Calculated properties

Hg4SSeTe2 in P3m1, +2.4% uniaxial strain along [0001], other dimensions held | PET-OMAD-S (machine-learned potential) | strain energy per atom 4.272 meV per atom | axial stress under uniaxial loading (tensile positive) 1.818 GPa
Sn2Ge3Pb3 in P3m1 | MACE-MPA-0 (machine-learned potential) | G_Hill 5.20 GPa | polycrystalline Young's modulus (Hill) 14.80 GPa | elastic tensor component C11 41.99 GPa | elastic tensor component C12 26.88 GPa | elastic tensor component C13 28.16 GPa | elastic tensor component C33 35.26 GPa
h-boron nitride | GW (G0W0 from PBE) | calculated smallest direct gap 5.133 eV; vs experimental value: BN (hexagonal (layered), P63/mmc): smallest direct gap 6.42 eV (film, 300 K, photocurrent excitation spectroscopy)
SnSTe in R3m, No. 160 | PBE+D3(BJ) | calculated band gap Eg 0.0 eV
VTaO4 in P-4m2, No. 115 | r2SCAN0 | net magnetic moment μ 0.3 μ_B/atom
willemite-II silicon nitride, +2.4% uniaxial strain along [001], other dimensions held | HSE06@PBE | calculated band gap Eg 5.4 eV; vs experimental value: unstrained Si3N4 (amorphous): band gap 5.0 eV (approximate value)
Mg2Zn2S3Se in P3m1, No. 156 | LDA | harmonic mean of the directional hole effective masses 0.416 m_0
Fe8Co7Pt in P4/mmm, No. 123 | SevenNet-l3i5 (machine-learned potential) | lowest ω_opt(Γ) (< 0 if imaginary) 46.33 cm^-1
VWTaC3 in P3m1 | PBEsol | volume per atom 10 Å³/atom
Li2SbNbO6 in R3, No. 146 | HSE06@PBE | calculated band gap Eg 4.8 eV
Ba2CuS3 in P-6, at 3 GPa | PBE | maximum local spin moment 0.317 μ_B
V6BiSb in P-6m2 | PET-MAD-S 1.6 (machine-learned potential) | volume per atom 16 Å³/atom
rocksalt cadmium selenide | RPBE | volume per atom 25 Å³/atom; vs experimental value: CdSe (P63mc): volume 28.05 Å³/atom (diffraction)
B2TaNbO8 in I-4m2, No. 119, +1% uniaxial strain along [110] | MACE-MPA-0 (machine-learned potential) | strain energy per atom 0.593 meV per atom | axial stress under uniaxial loading (tensile positive) 2.080 GPa
PtPdSe4 in P21/c, No. 14 | HSE06@PBE | calculated band gap Eg 0.7 eV
PtSe2, sheet | PBE | VBM depth below vacuum 5.7 eV